Calculated properties

| Crystal | Space group | Case | experimental value | Method | Formation energy [eV/atom] |
|---|---|---|---|---|---|
| IrOF4 | I4/m | - | - | r²SCAN+rVV10 | -1.42 |
| Zr<sub>2</sub>CAs | P6<sub>3</sub>/mmc | - | - | DFT-r2SCAN | -1.14 |
| tungsten tetrafluoride | Fmmm | - | - | r²SCAN+U+rVV10 | -2.60 |
| antifluorite Ag2Te | Fm-3m | - | Ag2Te (monoclinic, P21/c): formation enthalpy -36 kJ/mol (298 K) | r²SCAN+rVV10 | -0.02 |
| MgNiGe | P4/nmm | - | - | r²SCAN+rVV10 | -0.34 |
| Ta<sub>2</sub>WO<sub>8</sub> | Pmma | - | - | r²SCANh | -2.80 |
| Ni<sub>2</sub>Co<sub>2</sub>O<sub>5</sub> | C2/m | - | - | r²SCAN+U | -1.16 |
| MnZn<sub>2</sub>P<sub>2</sub> | Fdd2 | - | - | r²SCAN+rVV10 | -0.28 |
| HfMn<sub>6</sub>Ge<sub>6</sub> | Immm | - | - | DFT-r2SCAN | -0.24 |
| Li<sub>2</sub>Ni<sub>3</sub>Te<sub>2</sub>O<sub>12</sub> | R-3 | - | - | DFT-r2SCAN | -1.28 |
| Ni<sub>2</sub>PdF<sub>6</sub> | P-31m | - | - | r²SCAN+rVV10 | -1.98 |
| KNb<sub>3</sub>O<sub>4</sub>N<sub>2</sub> | Cm | spin-unpolarized | - | r²SCAN+rVV10 | -2.02 |
| lead bromide | R-3m | - | PbBr2 (Pnma): formation enthalpy -278.7 kJ/mol (standard enthalpy quoted from a thermochemical table) | vdW-DF-cx | -0.88 |
| Rb<sub>2</sub>PdC<sub>2</sub> | P-3m1 | - | - | r²SCAN+rVV10 | -0.02 |
| scheelite-type calcium tungstate | - | - | formation enthalpy -1645 kJ/mol (298 K, Barin's thermochemical tables) | DFT-HSE06 | -2.67 |
| Ca<sub>2</sub>LaH<sub>7</sub> | P3m1 | - | - | DFT-r2SCAN | -0.65 |